First-principles data

HISS predicts that monoclinic SrSi$_{4}$O$_{9}$ (No. 5) has a V/N of 11 Å³/atom.
r2SCAN+D3(BJ) predicts that trigonal HfSnSe$_{4}$ (No. 164) (under biaxial strain of +1% in the (0001) plane) has a lowest Γ-point phonon frequency excluding acoustic modes (imaginary reported as negative) of 20.59 cm-1.
HSE06 gives Ni2Fe2Co2Pd (Cm) (R3m order with 0% unlike pairs) (remark: doubtful: the cells may be in different spin or electronic states, so their differences needn't come from the stated change) a D(E) averaged from about 0.4 eV below to about 0.4 eV above E$_{F}$ of 0.486 states/eV per atom, a spin polarization around the Fermi energy of -55.67 % and a maximum site-projected spin moment of 3.231 μB.
r²SCAN gives Ti2Cu2WRu3 (P4mm) a crystallographic density D$_{x}$ of 10.59 g/cc, an average nearest-neighbour interatomic distance of 2.575 angstrom, an a of 3.112 angstrom, a lattice parameter c of 11.49 angstrom and an average distance from the Cu site to the atoms in its nearest-neighbour shell of 2.696 angstrom.
PBEsol predicts that tetragonal Cu$_{2}$InGaS$_{4}$ (No. 121) has an E$_{f}$ of -0.6 eV per atom.
B1WC gives rhombohedral SrBiFeTiO$_{6}$ (No. 146) (remark: not the ground state) a total magnetic moment per atom of 0.5 μ_B/atom.
r²SCAN gives VAu4 (I4/m) (spins up-up-down) (remark: doubtful) a total energy difference ΔE relative to the FM-initialised state of -83.85 meV per V atom.
MACE-MPA-0 (machine-learned potential) gives orthorhombic Ni$_{2}$VSi (No. 26) (remark: doubtful: it relaxed to a cell whose proportions differ from the given one's by over 8%) a lowest Γ-point phonon frequency excluding acoustic modes (imaginary reported as negative) of 49.15 cm-1.
r²SCAN predicts that tetragonal lithium aluminium oxide (LiAlO$_{2}$) (No. 122) (I-4 ordering) has a ΔE vs. I-42d order of 0.000 meV/atom.
r²SCAN predicts that BaMgAu2Zn (F222) (F222 order) has an E$_{f}$ of -0.6 eV per atom.
PBEsol predicts that SrO6Br2 (C2/c) (remark: doubtful: two programs disagree under PBEsol) has an electron band mass of 1.15 m0.
r2SCAN0 gives K2NiF4-type La$_{2}$NiO$_{4}$ a total magnetic moment per atom of 0.0 μ_B/atom.
PBEsol gives hexagonal SrAgAl (No. 189) (constrained to the SrAgIn lattice) a D(E) averaged from about 0.2 eV below to about 0.2 eV above E$_{F}$ of 0.615 states/eV per atom, a shear modulus (VRH average) of 7.20 GPa, an E$_{Hill}$ of 19.99 GPa, an elastic stiffness constant C$_{11}$ of 29.40 GPa, an elastic stiffness constant C$_{12}$ of 28.16 GPa and an elastic stiffness constant C$_{13}$ of 26.61 GPa.
WC gives Ca4Zr4O11 (Amm2) (remark: doubtful: it includes the strain energy of another functional's geometry) an E$_{f}$ of -3.3 eV per atom.
r2SCAN+D3(BJ) predicts that triclinic C$_{26}$H$_{16}$ (No. 2) (pressurized to 0.5 GPa) (remark: without LO-TO splitting) has a highest-frequency Γ mode without LO–TO splitting of 3195 cm-1.
MACE-MPA-0 (machine-learned potential) predicts that orthorhombic SnTiO$_{3}$ (No. 38) (remark: without LO-TO splitting) has a highest-frequency Γ mode without LO–TO splitting of 616 cm-1. In experiments on SnTiO3 (R-3), the highest zone-centre phonon is 706 cm⁻¹ (powder, 300 K, Raman).
GFN1-xTB (tight binding) predicts that trigonal In$_{4}$NP$_{2}$As (No. 156) has a shear modulus (VRH average) of 14.83 GPa, an E$_{Hill}$ of 41.11 GPa, an elastic stiffness constant C$_{11}$ of 88.39 GPa, an elastic stiffness constant C$_{12}$ of 46.76 GPa, an elastic stiffness constant C$_{13}$ of 40.88 GPa and an elastic stiffness constant C$_{33}$ of 109.0 GPa.
CHGNet 0.3.0 (machine-learned potential) predicts that IrCr2SbO8 (Cmmm) (+0.75% uniaxial strain along [001]) has a V/N of 11 Å³/atom.
rSCAN gives trigonal Nb$_{6}$C$_{5}$N (No. 162) a D(E) averaged from about 0.4 eV below to about 0.4 eV above E$_{F}$ of 0.406 states/eV per atom.
PBEsol+SOC gives tetragonal TaAsSe (No. 129) a D(E) averaged from about 0.2 eV below to about 0.2 eV above E$_{F}$ of 0.735 states/eV per atom.
PET-OMat-S (machine-learned potential) gives tetragonal Mg$_{3}$NiAu$_{2}$ (No. 123) an elastic stiffness constant C$_{44}$ of 54.15 GPa, a Poisson's ratio (Voigt–Reuss–Hill average) of 0.327, a speed of sound (longitudinal, polycrystalline) of 3.777 km/s, a shear sound speed (polycrystalline) of 1.914 km/s and an elastic Debye temperature θ$_{D}$ of 250.0 K.
HSE06 gives rhombohedral VMn$_{2}$GaO$_{6}$ (No. 146) (under biaxial strain of -0.8% in the (0001) plane) a maximum site-projected spin moment of 4.267 μB.
TPSSh gives hexagonal YTeF (No. 194) a calculated minimum direct band gap of 1.669 eV.
PET-OMat-S+D3(BJ) (machine-learned potential) predicts that tetragonal Tl$_{2}$GaAl$_{2}$N$_{5}$ (No. 119) has an elastic stiffness constant C$_{44}$ of 58.28 GPa, a Poisson's ratio (Voigt–Reuss–Hill average) of 0.326, a speed of sound (longitudinal, polycrystalline) of 5.458 km/s, a shear sound speed (polycrystalline) of 2.771 km/s and an elastic Debye temperature θ$_{D}$ of 391.4 K.